Calculated properties

According to r²SCAN+D4, a 2D sheet of Sb3AsSe6 (No. 11) (1L) has an ionization potential of 5.15 eV.
At the HSE06+D3(BJ) level, a sheet of WMo2S6 (Cm) (4 layers) (remark: doubtful) shows an ionization potential of 5.73 eV.
According to LDA, CdGa2HfO6(10-10) (No. 164) (8.9 Å thick film) has an ionization potential of 6.03 eV.
At the HSE06 level, a 2D sheet of Sb2STe2 (remark: doubtful) shows an ionization potential of 5.77 eV.
According to HSEsol, K4BeP2(11-20) (No. 166) (13.8 Å thick film) has an ionization potential of 2.91 eV.
At the WC level, PdZnF6(11-20) (No. 148) (7.5 Å thick film) shows an ionization potential of 8.42 eV.
At the HSE06 level, the (100) surface of AgNiO2 (C2/m) (15.6 Å film) (remark: doubtful: this k-mesh is coarse for a metal) shows an ionization potential of 6.10 eV.
According to rSCAN, SnPtO4(100) (No. 65) (13.1 Å thick film) has an ionization potential of 7.18 eV.
According to r²SCAN+rVV10, a 2D sheet of Pt2SSe2Te (No. 4) (N = 4 layers) (remark: doubtful) has an ionization potential of 5.82 eV.
According to r²SCAN, CaYIr(110) (No. 216) (16.6 Å thick film) has an ionization potential of 2.98 eV.
At the PBEsol level, HfMnO4(010) (No. 13) (15.4 Å thick film) (remark: not the ground state) shows an ionization potential of 6.77 eV.
At the HSE06 level, tetragonal CsAgCl2(001) (9.7 Å thick film) shows an ionization potential of 6.04 eV.
At the MS0 level, a 2D sheet of Sn4GeS4Se6 (No. 8) (N = 2 layers) shows an ionization potential of 6.26 eV.
According to HISS, CoPtF6(10-10) (No. 148) (7.2 Å thick film) has an ionization potential of 9.02 eV.
At the PBEsol level, the (100) surface of In2Ga3As2Sb3 (Imm2) (8.6 Å film) shows an ionization potential of 4.55 eV.
At the GAM level, Zn3SeTe2(010) (No. 9) (18.8 Å thick film) shows an ionization potential of 5.21 eV.
According to PBEsol, a (001) slab of ZrS2 (zirconium disulfide) (No. 227) (5.1 Å thick film) has an ionization potential of 5.98 eV. As measured, ZrS2 (P-3m1) has an ionisation energy of 6.9 eV (single crystal, (001) face, photoemission threshold).
According to rVV10, a 2D sheet of CrSeBr (chromium selenide bromide) (No. 156) (N = 2 layers) (remark: doubtful) has an ionization potential of 5.28 eV.
According to r²SCAN, the (100) surface of BaCaSi (Pnma) (16.9 Å film) has an ionization potential of 3.68 eV.
According to PBEsol, the (100) surface of Cd4ZnTe5 (I-4) (15.2 Å film) has an ionization potential of 5.15 eV.
At the MS0 level, a slab cut parallel to the (010) plane of Cu2SnS3 (dicopper tin trisulfide) (thickness ≈ 11 Å, indices referred to the ordered cell) shows an ionization potential of 4.75 eV.
According to HSEsol, CsK2CdF5(100) (No. 71) (8.7 Å thick film) has an ionization potential of 7.11 eV.
According to PBEsol+D3, the (010) surface of In3GaPAs3 (Cm) (10.5 Å film) has an ionization potential of 4.92 eV.
At the r²SCAN+rVV10 level, the (11-20) surface of Ba2CdZnO2S2 (P3m1) (4.1 Å film) shows an ionization potential of 4.52 eV.